Calculated properties

[DFT (PBE)] TiMoCoAl₅ in P4/mmm, no. 123, uniaxial strain ε = +1.5% along [100]: lattice constant c = 8.377 Å, density = 4.757 g/cm³, mean distance to the nearest neighbour = 2.653 Å, shortest distance from Mo to its first shell of neighbours = 2.653 Å, longest distance from Mo to its first shell of neighbours = 2.878 Å, mean transverse strain = -0.599 %
[PBE+D3(BJ)] SnTe in R3̄m, no. 166, same cell size and shape as PtTe: calculated band gap = 0.0 eV; vs observed: unstrained SnTe (rock salt): band gap 0.18 eV (300 K, direct)
[PET-MAD-S 1.6 (machine-learned potential)] B2 YMg in Pm-3m: volume = 28 Å³ per atom; vs observed: volume 27.65 Å³/atom (diffraction)
[DFT (PBEsol)] L10 AuAg in P4/mmm, no. 123, biaxial ε∥ = +0.5%, (100) plane: volume = 17 Å³ per atom
[PET-MAD-S 1.6 (machine-learned potential)] Ag3SnP7 in P21/m, +2% biaxial strain in the (001) plane: energy relative to the unstrained cell = 7.008 meV/atom, mean in-plane stress, positive in tension = 2.677 GPa
[PBE+D3(BJ)] W4S7Se in Pm, -0.5% uniaxial strain along [010]: hole mass (harmonic mean over directions) = 0.666 m_e, energy relative to the unstrained cell = 0.374 meV/atom, uniaxial stress, positive in tension = -1.202 GPa
[PBE+D3(BJ)] HfZrTi₂Te₈ in P2/m, no. 10: formation energy = -0.8 eV per atom
[SevenNet-0 (machine-learned potential)] Na₂GaAlO₄ in Pc, no. 7 (remark: without LO-TO splitting): highest zone-center phonon = 783 cm⁻¹
[MACE-MPA-0 (machine-learned potential)] PtNiCuAl₃ in P3m1, no. 156: shear modulus (Hill average) = 34.17 GPa, Young's modulus (Hill average) = 95.66 GPa, elastic constant C11 = 242.3 GPa, elastic constant C12 = 128.7 GPa, elastic constant C13 = 103.6 GPa, elastic constant C33 = 276.2 GPa
[DFT (PBEsol)] CoCdB₂ in Amm2, no. 38, external pressure of 5 GPa: volume = 10 Å³ per atom
[PBE+D3(BJ)] TaPt₃S₂Se₆ in Pm, no. 6: lattice constant a = 8.229 Å, lattice constant b = 3.613 Å, lattice constant c = 8.261 Å, density = 8.902 g/cm³, mean distance to the nearest neighbour = 2.459 Å, β of the conventional cell = 97.86 °
[CHGNet 0.3.0 (machine-learned potential)] Dy₂O₂Te in I4/mmm, no. 139: volume = 19 Å³ per atom; vs observed: volume 19.09 Å³/atom (diffraction)
[DFT (PBEsol)] AlNbSe₂Te₂, ultrathin sheet: calculated band gap = 0.0 eV
[DFT (PBE)] LaYGeI2, sheet, +1.5% biaxial strain in its plane: hole mass (harmonic mean over directions) = 0.506 m_e, energy relative to the unstrained cell = 3.293 meV/atom, mean in-plane stress, positive in tension = 1.079 N/m
[optB86b-vdW] Cu₄Ga₄S₃Se₅ in P3m1, no. 156: density of states within about 0.4 eV of the Fermi level = 0.419 states/eV per atom
[hybrid DFT (HSE06)] Sn2S3Se, sheet, +6% uniaxial strain along a shortest lattice vector: ionization energy = 7.2 eV